Computed values

Ca(SCN)2 (Immm) by r2SCAN+rVV10 → density 2.01 g/cm3, energy above the convex hull of competing phases 253 meV atom⁻¹, cohesive energy per atom 5.24 eV per atom
LuNbC2 (R-3m) by PBEsol, Reuss's bound at 300 K → B_R (300 K, PBEsol) 219.4 GPa
LiZn2BO4 (Pc) by r2SCAN meta-GGA → net spin moment 0.00 μB per atom
HgAs2O6 (P-31m), temperature: 300 by Boltzmann equation in PET-MAD, on a structure that the potential relaxed and DFT didn't → fractional contribution of the wave-like channel to κ_ph at T = 300 K from the BTE using a machine-learning potential (MLP) 4 %, four-phonon scattering rate normalized to the total rate for heat-carrying phonons at 300 K (BTE with MLP force constants) 6 %, Λ_50 at 300 K (phonon BTE, MLIP) 11.2 nm
Sn2BrF3 (P-3m1) by r2SCAN+rVV10 → net spin moment 0.00 μB per atom
Rb2TiO3 (Cmcm) by r2SCAN meta-GGA (remark: without LO-TO splitting) → highest Γ-point phonon frequency 795 cm⁻¹
NaZrS2 (R-3m) by r2SCAN meta-GGA → intermediate principal plasma energy normalized to the largest 1, average interband ε_2 from 800 to 2500 nm 0.2, mean absorption cross section per unit volume of a small sphere in water at wavelengths from 700 to 1350 nm 24.5 μm² per μm³, mean absorption cross section per unit volume of a small sphere in water at wavelengths from 400 to 700 nm 5.9 μm² per μm³
Na7Pd4As (P3m1) by r2SCAN meta-GGA → average interband ε_2 from 800 to 2500 nm 26.1, mean absorption cross section per unit volume of a small sphere in water at wavelengths from 700 to 1350 nm 9.4 μm² per μm³, mean absorption cross section per unit volume of a small sphere in water at wavelengths from 400 to 700 nm 41.2 μm² per μm³
CaAgP (P-62m) by r2SCAN meta-GGA → theoretical E_gap 0.00 eV
Hf2PS (P-6m2) by r2SCAN meta-GGA → density 9.82 g/cm3, energy above the convex hull of competing phases 93 meV atom⁻¹, cohesive energy per atom 6.24 eV per atom, DOS at the Fermi level 0.66 per eV per atom
NbS2ICl (P-1) by r2SCAN, of the electrons alone → refractive index n 2.392, Δn 0.477
Li3Sn (P3m1) by r2SCAN meta-GGA → density 3.25 g/cm3, energy above the convex hull of competing phases 13 meV atom⁻¹, cohesive energy per atom 2.42 eV per atom, DOS at the Fermi level 0.15 per eV per atom
NaSc4Se5 (R-3m) by r2SCAN+rVV10 → density 4.71 g/cm3, energy above the convex hull of competing phases 15 meV atom⁻¹, cohesive energy per atom 4.99 eV per atom, DOS at the Fermi level 0.44 per eV per atom
Li8Pb3 (R-3m) by r2SCAN meta-GGA → RMS Fermi velocity v_F,rms 7.73 10⁵ m/s, intermediate plasma frequency ω_p normalized to the smallest ω_p 1.7
Au2S (Pbcm) by r2SCAN+rVV10 → cell volume per atom 23.2 A^3/atom; vs measured: Au2S (Pn-3m): volume 21.09 Å³/atom (diffraction)
Hg3HfCl6 (P-1) by HSE06+D3 → energy above the convex hull of competing phases 19 meV atom⁻¹
Pb4SeBr6 (Cm) by G0W0 from r2SCAN (with r2SCAN's spin-orbit coupling added) → theoretical minimum direct band gap (G0W0+SOC) 2.76 eV, theoretical minimum direct gap minus fundamental gap from G0W0 with spin-orbit coupling 0.07 eV
FePdH (R3m) by r2SCAN meta-GGA → maximum magnetic moment on an individual atom 2.81 Bohr magnetons, J_s 1.26 T, absolute spin polarisation at the Fermi level 51 %, E(lowest non-FM order) − E(FM) 34 meV per magnetic atom
TlSbS2 (R-3m) by r2SCAN+rVV10 → largest principal effective mass of holes 0.24 m_e, energy separation between the highest and second-highest valence bands at the VBM k-point 2.30 eV, minimum CB to CB+1 separation ΔE_min around the CBM 1.22 eV, closest approach in energy of the top valence band to the next lower band around the VBM 2.18 eV, largest effective mass of either carrier type along any direction 0.24 m_e
Zr2TcOs (Fm-3m) by r2SCAN meta-GGA → E_form -0.56 eV per atom
PmCuOSe (P4/nmm) by HSE06 hybrid DFT (remark: 4f levels left out) → theoretical direct band gap 2.64 eV
B19 AuCd (Pmma), wavelength: 633, thickness: 10 by r2SCAN, from the optical spectrum → plasma frequency ω_p of the free electrons 8.87 eV
Sc3SnC (Pm-3m) by DFT (PBEsol) → line resistivity at 8 nm linewidth and 300 K (square cross-section) 54.7 uOhm cm, weight resistivity due to phonon scattering (T = 300 K) 110.0 μΩ cm g/cm³
BaHfS3 (I4/mcm) by r2SCAN+rVV10 → E_form -2.16 eV per atom